Computed values

At the HSE level, Nb3RuMo4 (P4/mmm) shows a calculated band-gap energy of 0.00 eV.
According to optB88-vdW, Ag2CoGeSe4 (Pmn21) (remark: not the ground state) has a calculated band-gap energy of 0.00 eV.
At the HSE level, Sr2AuAsO6 (C2/m) (-1.5% biaxial strain in the (010) plane) shows a calculated band-gap energy of 3.28 eV.
According to HSE, KBe4As3 (P4/mmm) has a calculated band-gap energy of 1.03 eV.
According to PBEsol+DMFT, Mn4FeAl5 (P4/mmm) has a calculated band-gap energy of 0.00 eV.
At the DD-RSH-CAM level, Cs4Cu2PBi (Amm2) shows a calculated band-gap energy of 1.76 eV.
According to SCAN+rVV10, Heusler MnPd2In (+1% biaxial strain in the (001) plane) has a calculated band-gap energy of 0.00 eV.
According to rev-vdW-DF2, LuSeCl (Pmmn) has a calculated band-gap energy of 2.07 eV.
At the HSE06+D3 level, C10H8N2 (P21/c) (+2% uniaxial strain along [001]) shows a calculated band-gap energy of 4.22 eV.
At the HISS level, MnFe5Al4 (P4/mmm) (remark: doubtful: it relaxed to a cell whose proportions differ from the given one's by over 8%) shows a calculated band-gap energy of 0.00 eV.
According to rMS-RPBEl, HfTi2Zn2Al2 (C2/m) (+2.25% biaxial strain in the (001) plane, other dimensions held) has a calculated band-gap energy of 0.00 eV.
According to PBEsol+DMFT, Cr5Ge3C (P63/mcm) (-3.6% uniaxial strain along [0001], other dimensions held) has a calculated band-gap energy of 0.00 eV.
According to GGA-PBEsol, Hf2FeCo (P4/mmm) has a calculated band-gap energy of 0.00 eV.
According to GGA-PBEsol, defect chalcopyrite cobalt thiogallate (spins parallel) has a calculated band-gap energy of 0.33 eV.
At the BEEF-vdW level, TaNbRu3 (Cmcm) shows a calculated band-gap energy of 0.00 eV.
At the HSE level, Sr2La2CoW2O12 (R-3m) shows a calculated band-gap energy of 0.96 eV.
At the HSE level, Ti3NbW2Ag2 (Pmm2) (at 3 GPa) shows a calculated band-gap energy of 0.00 eV.
According to AM05, Ti4N2O5 (I4cm) (on the lattice of Zr4N2O5) has a calculated band-gap energy of 1.43 eV.
According to GGA-PBEsol, Sr3Au2Sn3Pb (P1) (P1 order with 50% unlike pairs) has a calculated band-gap energy of 0.00 eV.
According to HSE, La4Ag3Li (Pmm2) has a calculated band-gap energy of 0.00 eV.
According to GGA-PBEsol, LaInH6 (R-3m) has a calculated band-gap energy of 0.00 eV.
According to WC, Sc4RhAu2Ga (R-3m) (at 6 GPa) has a calculated band-gap energy of 0.00 eV.
According to r2SCAN0, Ga5AlAs4Sb2 (P3m1) has a calculated band-gap energy of 1.23 eV.
According to GGA-PBEsol, Cs3SnSb3 (Cm) has a calculated band-gap energy of 0.00 eV.
According to r²SCAN, GeFe2O4 (Fd-3m) (-1% biaxial strain in the (111) plane) has a calculated band-gap energy of 0.00 eV. In experiments on unstrained GeFe2O4 (spinel, Fd-3m), the optical gap is 2.3 eV (single crystal, approximate, optical absorption edge).
At the GGA-PBEsol level, La2CuAu3In4 (P-4m2) shows a calculated band-gap energy of 0.00 eV.
At the SCAN0 level, HfTi2SnS8 (P3m1) shows a calculated band-gap energy of 2.11 eV.
At the LDA level, MoPt (Pmma) (+1% uniaxial strain along [100]) shows a calculated band-gap energy of 0.00 eV.
According to HSE12, CaYPd4Si2P2 (P4mm) (+3% uniaxial strain along [110]) has a calculated band-gap energy of 0.00 eV.
At the GW (G0W0@r2SCAN) level, copper zinc tin sulfide (C2) shows a calculated band-gap energy of 0.70 eV.
According to r²SCAN, AuAg2Te2 (C2/m) (+2.4% biaxial strain in the (010) plane, other dimensions held) has a calculated band-gap energy of 0.00 eV.
At the HSE12 level, fcc krypton (Fm-3m) shows a calculated band-gap energy of 9.13 eV. When it is measured, the band gap is 11.6 eV (exciton series limit in absorption and reflection).